First-principles data

Crystal & Symmetry & Case & Method & Remark & Result & experiment \\
\hline
hexagonal Zr6CoIn2 & P-62m, hexagonal & - & PBEsol+DMFT & - & largest long-lived d-shell local moment in the paramagnetic state 0.092 μB; max. instantaneous d moment 1.454 μB; effective mass enhancement 1.024 & - \\
YZnAsS & R-3m & - & PET-OMAD-S+D3(BJ) (machine-learned potential) & without LO-TO splitting & maximum zone-center phonon frequency (no LO-TO splitting) 326 1/cm & - \\
Zn2Al3InO8 & R-3m & - & DFT-r2SCAN & - & atomic volume 10.2 A^3/atom & - \\
Al2CO & R-3m & - & DFT-HSE06 & - & formation energy per atom -1.36 eV/atom & - \\
half-Heusler MgCuSb & F-43m & - & HSE12+SOC & - & density of states within about 0.2 eV of the Fermi energy 0.071 states/eV per atom & - \\
cubic SrAg2In & F-43m, cubic & - & DFT-HSE06 & - & density of states within about 0.2 eV of the Fermi energy 0.549 states/eV per atom; elastic tensor component C11 39.51 GPa; elastic tensor component C12 40.88 GPa; elastic tensor component C44 -17.58 GPa & - \\
tetragonal MoAgGa2 & P4/mmm, tetragonal & - & DFT-PBEsol & - & lowest q = 0 optical phonon frequency ν_opt (minus sign if imaginary) 126.9 1/cm; phonon contribution to the basal-plane electrical resistivity at 300 K 21.84 micro-ohm cm; ρc (phonon-limited, 300 K) 18.21 micro-ohm cm; λep 0.525; conduction-electron mean free path at 300 K 6.858 nm & - \\
tetragonal SrSnSe2 & P4/mmm, tetragonal & - & DFT (LDA) & doubtful: the cell and its end members may not have kept one structure & SnSe–SrSe mixing energy (Fm-3m endmembers as reference) 23.61 meV atom⁻¹ & - \\
orthorhombic BeCdSe2 & Pmn21, orthorhombic & - & DFT-PBEsol & - & B0 61 GPa & - \\
ScZr2Al & P4/mmm & - & rVV10 & without LO-TO splitting & maximum zone-center phonon frequency (no LO-TO splitting) 243 1/cm & - \\
Sr2HfZrO6 & Pm & - & DFT-HSE06 & - & electron effective mass m* 0.55 m0 & - \\
tetragonal SrMgTaPt2 & I-4m2, tetragonal & - & DFT-PBEsol & - & B0 109 GPa & - \\
γ-CuTi-type TiAg & - & - & optB88-vdW & - & lowest q = 0 optical phonon frequency ν_opt (minus sign if imaginary) 94.59 1/cm & - \\
monoclinic Ag2Al2SSe3 & C2, monoclinic & uniaxial ε_[100] = +3.6%, ε⊥ = 0 & DFT-r2SCAN & - & total (electronic + ionic) dielectric constant 8.7 & - \\
cubic Ba3GeO5 & P-43m, cubic & - & DFT-PBEsol & - & B0 78 GPa & - \\
1T-manganese diselenide & - & - & rVV10 & without LO-TO splitting & maximum zone-center phonon frequency (no LO-TO splitting) 270 1/cm & - \\
monoclinic Sn5GeSi3C3 & Cm, monoclinic & - & DFT-r2SCAN & - & atomic volume 20.5 A^3/atom & - \\
tetragonal NiAuIn4 & P4/mmm, tetragonal & - & DFT-HSE06 & - & formation energy per atom -0.23 eV/atom & - \\
hexagonal HfCu2 & P6/mmm, hexagonal & - & DFT-r2SCAN & - & a-axis length 4.224 angstrom; c-axis length 2.873 angstrom; mass per unit volume 11.43 g/cm3; average nearest-neighbour interatomic distance 2.570 angstrom; shortest center-to-vertex distance in the Cu coordination polyhedron 2.439 angstrom; longest center-to-vertex distance in the Cu coordination polyhedron 2.439 angstrom & - \\
C15 NbCo2 & Fd-3m, cubic & uniaxial [111] strain of +3% & SevenNet-0 (machine-learned potential) & without LO-TO splitting & maximum zone-center phonon frequency (no LO-TO splitting) 294 1/cm & - \\
orthorhombic Na2AgCl3 & Immm, orthorhombic & ε_biax = +2% in the (001) plane, all other strains zero & DFT-r2SCAN & - & lowest q = 0 optical phonon frequency ν_opt (minus sign if imaginary) 56.64 1/cm & - \\
monoclinic Y2C3N6 & C2/m, monoclinic & +1.2% biaxial strain parallel to (001) & DFT-r2SCAN & - & lowest q = 0 optical phonon frequency ν_opt (minus sign if imaginary) 107.0 1/cm; average high-frequency dielectric constant 4.157; n_avg (long-wavelength limit, mean over directions) 2.039 & - \\
rhombohedral Zr2CP & R-3m, rhombohedral & - & DFT-PBEsol & - & density of states within about 0.2 eV of the Fermi energy 0.343 states/eV per atom; mean Fermi speed 6.233 10⁵ m/s; shear modulus (VRH average) 118.9 GPa; isotropic Young's modulus in the Voigt–Reuss–Hill (VRH) scheme 293.1 GPa; elastic tensor component C11 326.8 GPa; elastic tensor component C12 96.86 GPa & - \\
chalcopyrite zinc tin phosphide & I-42d, tetragonal & -1% biaxial strain parallel to (001) & DFT-HSE06 & - & theoretical band-gap energy 1.76 eV & unstrained ZnSnP2 (I-42d): band gap = 1.67 eV (295 K, band-to-band photoluminescence) \\
tetragonal RbAgSe & P4/nmm, tetragonal & - & PBEsol on HSE06 bands + SOC & - & μn (directional avg., T = 300 K) 139.3 cm² V⁻¹ s⁻¹; μe in the basal plane at 300 K 146.4 cm² V⁻¹ s⁻¹; electron mobility along the c axis at 300 K 125.0 cm² V⁻¹ s⁻¹ & - \\
trigonal beryllium sulfide & P-3m1, trigonal & - & DD-PBE0 & - & theoretical band-gap energy 5.25 eV & BeS (F-43m): band gap = 5.5 eV \\
CsRbAuSb & P21/m & - & DFT-PBEsol & - & hole eff. mass (directional harmonic avg.) 1.227 m0; shear modulus (VRH average) 6.29 GPa; isotropic Young's modulus in the Voigt–Reuss–Hill (VRH) scheme 16.64 GPa; ν_VRH 0.324; polycrystalline P-wave velocity 2.036 km s⁻¹ & - \\
tetragonal BeAg2I4 & I-42m, tetragonal & - & PET-OMAD-S (machine-learned potential) & - & elastic tensor component C44 9.98 GPa; ν_VRH 0.327; polycrystalline P-wave velocity 2.153 km s⁻¹; transverse wave speed cT in a polycrystalline solid 1.091 km s⁻¹; ΘD (elastic) 112.9 K & - \\
tetragonal CuGa2AsS2 & I-4m2, tetragonal & - & WC & - & atomic volume 20.1 A^3/atom & - \\
orthorhombic TaAl2 & Pmmn, orthorhombic & - & DFT-r2SCAN & - & resistivity ρ at 300 K 14.4 micro-ohm cm & - \\
orthorhombic WRuAl2 & Cmcm, orthorhombic & - & PET-MAD-S 1.6 (machine-learned potential) & - & lowest q = 0 optical phonon frequency ν_opt (minus sign if imaginary) 84.48 1/cm & - \\
tetragonal SnZn4Se5 & I-4, tetragonal & - & DFT (LDA) & - & hole eff. mass (directional harmonic avg.) 0.814 m0 & - \\